HfPtSi in Pnma, neutral Si vacancy, 24-atom cell by DFT (PBEsol) -> computed highest occupied to lowest unoccupied eigenvalue gap 0.000 eV
CoMnNi₆ in P4/mmm, no. 123, neutral Co vacancy defect (VCo), 32-atom host supercell, chemical potentials taken from the elemental phases by DFT (PBEsol) -> E_f 1.42 eV
2H-zinc monoselenide (112̄0) surface, 11.9 Å thick layer by HSE06+D3(BJ) -> computed energy band gap 3.05 eV; vs measured: bulk ZnSe (P63mc): band gap 2.79 eV (single crystal, 295 K, photoconductivity maximum)
InLa₂Ni₂ (100) surface in P4/mbm, no. 127, 11.3 Å thick layer by r2SCAN meta-GGA -> vacuum work function 2.58 eV
2H delafossite copper(I) gallium oxide, neutral Ga vacancy defect (VGa), biaxially strained by -1% in the (0001) plane, supercell of 32 atoms, pure-element chemical potentials by DFT (PBE) -> E_f 6.49 eV
In₂N₇SSc₂Y₄ in Imm2, no. 44, long dopant–dopant distance by r2SCAN+rVV10 (remark: doubtful) -> computed largest energy gap near the Fermi level 0.716 eV
CdS₂Zn in P4̄m2, no. 115, substitutional Bi on the Cd site (BiCd), -1.5% biaxial strain in the (001) plane, 1/8 doping by DFT (PBE) -> highest spin magnetic moment among all atomic sites 0.227 μB
Ti2NP in R-3m, Se substituting for P, 14.3% Se by optB88-vdW (remark: doubtful: the average over energy may be far from the value at the Fermi level itself, and can even change the other way) -> mean density of states in a window of roughly ±0.4 eV centred on E_F 0.457 states/eV per atom
alpha-tin(II) oxide in P4/nmm, no. 129, neutral Sn self-interstitial (Snᵢ), 32-atom supercell by r2SCAN+rVV10 -> mean density of states in a window of roughly ±0.4 eV centred on E_F 0.113 states/eV per atom
rutile TiO2 in P42/mnm, (110) surface, 6.5 Å film by DFT (PBEsol) -> nearest-neighbor distance averaged over all atoms 1.848 angstrom, geometric slab thickness excluding atomic radii 5.975 angstrom, shortest interatomic distance 1.772 angstrom
A15 Mo3Ga in Pm-3n, neutral Ga-on-Mo antisite, 32-atom cell, Ga-rich by DFT (PBE) (remark: doubtful: it includes the strain energy of another functional's geometry) -> E_f 1.24 eV
HfSe₆Zr₂ in P3̄m1, no. 164, neutral Hf vacancy defect (VHf), 36-atom supercell by DFT-LDA -> highest spin magnetic moment among all atomic sites 0.001 μB
Mo₄S₅SeTe₂ in Cm, no. 8 by DFT-LDA -> ΔH_f -0.81 eV/atom
marcasite-type iron diphosphide, neutral Fe vacancy defect (VFe), 24-atom supercell by mBJ -> computed highest occupied to lowest unoccupied eigenvalue gap 0.134 eV
fluorite-type cobalt disilicide (111) surface, 9.2 Å thick layer by DFT-LDA -> vacuum work function 5.33 eV; vs measured: CoSi2 (Fm-3m): work function 4.62 eV (polycrystal)
I₆Na₂Re in R3̄, no. 148, isolated sheet, 2 monolayers by DFT-LDA -> CBM depth below vacuum 5.50 eV
Zr3NbN4 in I4/mmm, neutral Zr vacancy (site 2 of 3), 32-atom cell, from the pure elements by PET-OMat-S (machine-learned potential) -> E_f 2.93 eV
CHfNNb in R3m, no. 160 by r2SCAN+D3(BJ)-ATM -> mean density of states in a window of roughly ±0.4 eV centred on E_F 0.313 states/eV per atom
AgLaO₂ in P6₃/mmc, no. 194, neutral antisite La on the Ag sublattice (LaAg), 32-atom supercell by HSE06@PBE -> computed largest energy gap near the Fermi level 3.121 eV, computed highest occupied to lowest unoccupied eigenvalue gap 0.391 eV
As₃Ba₄ in I4̄3d, no. 220, neutral interstitial O (Oᵢ), arsenic-rich, 28 atoms/cell by MACE-MPA-0 (machine-learned potential) -> E_f -3.48 eV
Mg4SnSi3N8 in R3m by r2SCAN meta-GGA -> ΔE_mix vs. R3m MgSnN₂ and R3m MgSiN₂ 17.32 meV/atom
Ta4Nb2C2N in P1 by DFT (PBEsol) -> mass per unit volume 12.98 g/cm³, nearest-neighbor distance averaged over all atoms 2.155 angstrom, length of lattice vector a 4.913 angstrom, b 5.334 angstrom, c 5.337 angstrom, average nearest-neighbor distance around N (CN = 6) 2.153 angstrom
WSSe, neutral S-on-W antisite in a sheet, 36-atom cell, from the pure elements by r2SCAN meta-GGA -> E_f 5.58 eV
N-phase sodium metaniobate by HSE06@PBE -> computed energy band gap 4.57 eV; vs measured: NaNbO3 (perovskite, Pbcm): band gap 3.3 eV